At the PBEsol+DMFT at 600 K with no U on the anions level, CoSn(BO₃)₂ [R3̄] (double counting: following, kelvin: 600) shows a smaller of the magnetic-ion shares of the valence and conduction band edge states in DMFT, taken as 0 when no gap exists or a wide band sets it of 3 %.
At the PBEsol+DMFT at 600 K level, TlCrO₃ [Pnma] shows a smaller of the magnetic-ion shares of the valence and conduction band edge states in DMFT, taken as 0 when no gap exists or a wide band sets it of 0.0 % and a DMFT average long-lived local moment per Cr atom of 2.9 μB.
According to r²SCAN+rVV10, K3Si3B11 [Cm] has a net spin moment of 0.0 μB/atom.
According to HSE06+D3, bismuth selenide iodide (BiSeI) [P3m1] has a calculated direct band gap of 1.95 eV, a calculated energy gap including spin-orbit interaction of 0.75 eV, a theoretical density of 7.09 g/cm³ and an energy above the convex hull of competing phases of 25 meV atom⁻¹. In experiments on BiSeI (Pnma), the smallest direct gap is 1.39 eV (film, room-temperature photoluminescence peak), the optical gap is 1.28 eV (optical absorption) and the density is 7.16 g/cm³ (298 K, X-ray).
At the r²SCAN+D4 level, GaI₂Br [P2₁/c] shows a theoretical density of 4.20 g/cm³ and an energy above the convex hull of competing phases of 2 meV atom⁻¹.
At the r2SCAN level, potassium chromite (KCrO₂) [R3̄m] shows an E_form of -2.1 eV atom⁻¹.
According to r²SCAN+D3, SiH₃ [P2₁/c] has a theoretical density of 0.99 g/cm³ and an energy above the convex hull of competing phases of 25 meV atom⁻¹.
According to r2SCAN, V₂P₂O₇ [C2/m] has a volume per atom of 11 Å^3/atom.
According to r²SCAN+rVV10, Li₂ZrTeO₆ [R3] has a net spin moment of 0.0 μB/atom.
At the r2SCAN level, 1T-LiTiSe₂ shows a bulk modulus B0 of 55 GPa.
At the r²SCAN+rVV10 level, LiVF3 [P-31c] shows a net spin moment of 0.0 μB/atom.
At the r²SCAN+rVV10 level, NaWOF2 [Pna21] shows a net spin moment of 0.0 μB/atom.
At the vdW-DF3-opt2 level, BaSbBr [Pnma] shows a volume per atom of 35 Å^3/atom.
According to r2SCAN, CeMo₃Ru₃B₅ [P6̄] has a net spin moment of 0.0 μB/atom.
According to r2SCAN, TiRu₂Os₃Al₄ [R3̄m] has a modulus of rigidity of 120 GPa and a Young modulus of 308 GPa.
According to r2SCAN, spinel zinc thiochromite has a theoretical density of 3.95 g/cm³, an energy above the convex hull of competing phases of -46 meV atom⁻¹ and a crystal binding energy relative to isolated atoms of 3.97 eV atom⁻¹. In experiments on it, the density is 4.045 g/cm³ (kalininite, spinel, natural mineral with minor Cu, V and Sb, calculated from X-ray cell).
At the r²SCAN+rVV10 with independent particles and HSE06's gap level, indium monochloride (InCl) [Cmcm] (gap: HSE06, wavelength: 450, thickness: 500) shows a variation of the optical absorption onset with polarisation of 0.95 eV, an absorption coefficient at 450 nm of 10.93 per μm, a photovoltaic efficiency limit for an absorber thickness of 500 nm of 20.5 % and an IPA optical dielectric constant of 6.40.
At the optB86b-vdW level, AlSbO₃ [R3̄] shows a net spin moment of 0.0 μB/atom.
At the r²SCAN+rVV10 level, ordered TlI₀.₂₅Cl₀.₇₅ [R3m] shows a volume per atom of 33 Å^3/atom.
According to HSE06, Zn₂SiSe₄ [I4̄2m] has a volume per atom of 24 Å^3/atom.
According to r2SCAN, Lu₃HfN₄ [Pm3̄m] has a modulus of rigidity of 170 GPa and a Young modulus of 402 GPa.
At the PBE level, HfMoSi [Pnma] (spin-paired calculation) shows a modulus of rigidity of 104 GPa and a Young modulus of 263 GPa.
At the r²SCAN+rVV10 level, Bi₂CuO₄Br [C2/m] shows a net spin moment of 0.0 μB/atom.
At the PBE level, ErCuSn [P63mc] shows an E_form of -0.6 eV atom⁻¹.